DFT results

1. Sc2Te3 (scandium sesquitelluride) (space group Fddd), (100) facet, thickness t = 6.1 Å: HSE06 hybrid DFT calculated band gap 1.00 eV
2. B-Ta2O5 (space group C2/c), (001) surface, 8.0 Å film: HSE06 hybrid DFT calculated band gap 4.52 eV; vs experimental value: bulk Ta2O5 (phase not stated): band gap = 4.2 eV (300 K)
3. (11-20) SrIrNiZn surface (space group R3m), thickness t = 4.2 Å: HSEsol calculated band gap 0.00 eV
4. (100) Ti2NbC surface (space group C2/m), thickness t = 9.9 Å: r2SCAN meta-GGA calculated band gap 0.00 eV
5. (11-20) Ti2GaC surface (space group R-3m), thickness t = 7.6 Å: r2SCAN meta-GGA calculated band gap 0.00 eV
6. (100) Pt5Cu2Ga surface (space group Pbam), thickness t = 10.7 Å: HSE06 hybrid DFT calculated band gap 0.00 eV
7. PtTe5 (space group P2/m): HISS calculated band gap 0.00 eV
8. (0001) TaIr3 surface (space group R-3m), thickness t = 17.8 Å: HSE12s calculated band gap 0.00 eV
9. (101) V2Ir3Zn surface (space group P4/mmm), thickness t = 10.7 Å: r2SCAN meta-GGA calculated band gap 0.00 eV
10. La8PdSn2, slab model of the (001) surface, film thickness ~13 Å, plane indexed on the ordered lattice: HSE06 hybrid DFT calculated band gap 0.00 eV
11. SnGeSeTe (space group Cc): HSE06 hybrid DFT calculated band gap 0.30 eV
12. V2MoCr (space group Fm-3m): HSE06 hybrid DFT calculated band gap 0.00 eV
13. (100) Ba2CuO3 surface (space group Immm), thickness t = 5.6 Å: PBEsol+DMFT calculated band gap 0.00 eV
14. Sc2NiIn (space group P4/mmm): HSE06 hybrid DFT calculated band gap 0.00 eV
15. CaTaN2 (space group R-3m): HSE06 hybrid DFT calculated band gap 0.00 eV
16. IrPtSi (space group F-43m): HSE06 hybrid DFT calculated band gap 0.00 eV
17. (010) CsZnInP2 surface (space group C2/m), thickness t = 8.3 Å: r2SCAN meta-GGA calculated band gap 0.91 eV
18. V4Mo4Cr (space group I4/mmm): HSE06 hybrid DFT calculated band gap 0.00 eV
19. (100) ordered GaP0.6As0.4 surface (space group C2), thickness t = 17.5 Å: r2SCAN meta-GGA calculated band gap 1.32 eV; vs experimental value: bulk GaP0.6As0.4 (alloy, F-43m): band gap = 2.1 eV (300 K)
20. CsKV2N4 (space group I-4m2): WC calculated band gap 0.55 eV
21. ZnCdHg2Te4 (space group Cm): HSE06 hybrid DFT calculated band gap 0.72 eV
22. (101) Ta4FeRh surface (space group P4/mcc), thickness t = 5.9 Å: HSE06 hybrid DFT calculated band gap 0.00 eV
23. (001) clinopyroxene CaFeGe2O6 surface, thickness t = 5.2 Å: GGA-PBEsol calculated band gap 0.53 eV
24. (100) V5W2Cr surface (space group I4/mmm), thickness t = 4.2 Å: HSE06 hybrid DFT calculated band gap 0.00 eV
25. (11-20) TaNb2VC2 surface (space group P3m1), thickness t = 7.7 Å: r²SCAN+SOC calculated band gap 0.00 eV
26. CdZnSi2As4 (space group I-4): sX-LDA calculated band gap 1.61 eV
27. Y5PtS4 (space group I4/mmm): HSEsol calculated band gap 0.00 eV
28. Ba4SbS2 (space group Cmcm): HSE06 hybrid DFT calculated band gap 0.00 eV
29. Y5Bi4Te (space group I4/m), (100) surface, 9.8 Å film: GGA-PBEsol calculated band gap 0.00 eV
30. InSeS (space group Cm): DFT-LDA (remark: doubtful: the gap is so narrow that the bands may be crossed or inverted) calculated band gap 0.03 eV
31. Ag6SnSb (space group Pmm2): AM05 calculated band gap 0.00 eV
32. Cd2STe (space group R3m), (11-20) surface, 4.4 Å film: WC calculated band gap 2.20 eV